Calculated properties

crystal  symmetry  theory  cell volume per atom [Å^3/atom]  experiment
C8H20AuF6N4P  C2/m  r2SCAN+rVV10  9  volume = 9.40 Å³/atom (90 K, diffraction)
Y₂SiI₂  P-3m1  r2SCAN+rVV10  32  -
Na₂CuF₆  P2₁/c  r²SCAN  13  -
ordered Rb₀.₅Li₀.₅BBr₄  R-3  r2SCAN+rVV10  27  -